First-principles data

According to GGA-PBEsol, Hg1 Y1 (Fm-3m, cubic) has a formation energy per atom of -0.3 eV/atom.
According to r²SCAN, SrSc2TiO6 (R32) (remark: doubtful: it includes the strain energy of another functional's geometry) has a formation energy per atom of -3.4 eV/atom.
According to GGA-PBE, Gd1 O2 Y1 (R3m, rhombohedral) (ε_biax = +2% in the (0001) plane) (remark: doubtful) has a N(E) within ~0.2 eV of E_F of 0.801 states/eV per atom and a spin polarization around the Fermi energy of 4.50 %.
At the MACE-MPA-0 (machine-learned potential) level, C5 Hf2 V2 W1 (R-3m, rhombohedral) (remark: without LO-TO splitting) shows a top zone-centre optical mode of 643 1/cm.
At the GGA-PBEsol level, hcp rhenium shows a V/N of 15 A^3/atom. As measured, it has a volume of 14.71 Å³/atom (diffraction).
According to optB88-vdW, S1 Se2 Zn3 (I-4m2, tetragonal) has a lowest q = 0 optical phonon frequency ν_opt (minus sign if imaginary) of 50.54 1/cm.
According to revPBE, Fe1 Mg3 Te4 (P-4m2, tetragonal) has a magnetic moment per atom of 0.0 μB per atom.
According to PET-OMat-S (machine-learned potential), SnSiGe2 (P-4m2) has a formation energy per atom of 0.1 eV/atom.
At the PET-OMAD-S+D3(BJ) (machine-learned potential) level, InGa2AlAs4 (P-4m2) (-2.4% uniaxial strain along [100]) shows a V/N of 23 A^3/atom.
According to GGA-PBEsol, Au1 Cu5 Sn6 (C2/m, monoclinic) has a shortest center-to-vertex distance in the Au coordination polyhedron of 2.549 Å and a maximum distance from Au to its first-shell neighbors of 2.807 Å.
At the LDA level, Zr2AlC MAX phase (P63/mmc) shows a formation energy per atom of -0.7 eV/atom.
According to AM05, N6 Ti1 Zr5 (Pmmm, orthorhombic) (ε_biax = -1% in the (001) plane) has a N(E) within ~0.4 eV of E_F of 0.343 states/eV per atom.
At the GGA-PBEsol level, Mn1 P2 W1 (P-6m2, hexagonal) (pressure: 3 GPa) shows a unit-cell parameter a of 3.186 Å, a c-axis lattice parameter of 11.80 Å, a calculated density of 9.628 g/cm^3, an average nearest-neighbor distance of 2.320 Å and a mean W-site bond distance (CN = 6) of 2.438 Å.
At the PET-MAD-S 1.6 (machine-learned potential) level, SrZrN2 (R-3m) (-1.6% biaxial strain in the (0001) plane) shows a V/N of 14 A^3/atom.
According to HSE06@PBE, a sheet of Mo1 Se1 Te1 (-3% uniaxial strain along the shortest lattice vector) has a calculated smallest valence-to-conduction band gap at the same k-point of 1.961 eV.
At the GGA-PBEsol level, ZnMn2Te4 (Fd-3m) (+0.8% biaxial strain in the (110) plane) shows a magnetic moment per atom of 1.1 μB per atom.